compound & space group & system & theory & remark & mean atomic volume [Å³ per atom] & experiment \\
\hline
In2TeS4 & C2/m & - & PET-MAD-S 1.6+D3(BJ) (machine-learned potential) & - & 25.7 & - \\
ZrGaAl2 & I4/mmm & at 10 GPa & SCAN & - & 16.1 & - \\
La2Y2O & P4/mmm & - & BEEF-vdW & - & 27.2 & - \\
NaAlO2 (sodium aluminum dioxide) & I-42d & - & MS2 & - & 12.1 & - \\
TiRhBi & F-43m & - & hybrid DFT (HSE06) & - & 19.8 & - \\
Ca2Cu2AsBi & Amm2 & - & DFT (r2SCAN) & - & 22.4 & - \\
Fe2RuZn3 & P4/mmm & - & hybrid DFT (HSE06) & doubtful: the cell isn't fully relaxed & 13.7 & - \\
MgLa2Y & P4mm & (001)-plane biaxial strain: -1.6% & DFT (LDA) & - & 29.1 & - \\
Ti2PdCoZn2In2 & P-4m2 & - & r2SCAN+rVV10 & - & 15.4 & - \\
Na2SnO3 & C2/c & - & DFT (LDA) & - & 14.3 & - \\
Pd2AuCu2 & C2/m & - & rev-vdW-DF2 & - & 14.4 & - \\
Na2Hf2O5 & C2/m & - & DFT (r2SCAN) & - & 16.4 & - \\
MgBe2Zn2Te5 & R3m & - & DFT (r2SCAN) & - & 27.2 & - \\
V2Au & C2/m & - & DFT (r2SCAN) & - & 14.6 & - \\
SiC (carborundum) & I212121 & (001)-plane biaxial strain: +0.5% & Tersoff (force field) & doubtful: it relaxed to a cell whose proportions differ from the given one's by over 8% & 11.2 & unstrained SiC (R3m): volume = 10.35 Å³/atom (diffraction) \\
Sm2CuAl & P4/mmm & - & DFT (PBEsol) & - & 23.1 & - \\
Ti2Si & I4/mcm & - & DFT (r2SCAN) & - & 15.4 & - \\
CuAl7 & P4/mmm & - & hybrid DFT (HSE06) & - & 15.7 & - \\
La2LuAlS6 & R3 & - & r2SCAN+SOC & - & 23.2 & - \\
AgInSe2 & C2/m & - & DFT (r2SCAN) & - & 22.6 & AgInSe2 (I-42d): volume = 27.27 Å³/atom (diffraction) \\
BaZnTe2O7 & Ama2 & (001)-plane biaxial strain: -2% & DFT (r2SCAN) & - & 13.8 & unstrained BaZnTe2O7 (Ama2): volume = 14.12 Å³/atom (296 K, diffraction) \\
ZrMo2N3 & P4/mmm & - & DFT (PBEsol) & - & 10.5 & - \\
Zr2AgIn & Pmmm & - & GAM & - & 21.7 & - \\
Hf2TiS6 & P-3m1 & - & DFT (LDA) & - & 19.6 & - \\